First-principles data

α-MoO<sub>3</sub> [Pnma]
functional: DFT-HSE06
theoretical band gap: 3.30 eV
experiment: band gap 3.0 eV (orthorhombic layered)

ordered Mg<sub>0.5</sub>Hg<sub>0.5</sub>Se [I-42d]
functional: DFT-HSE06
theoretical direct gap E<sub>g</sub>^dir: 1.66 eV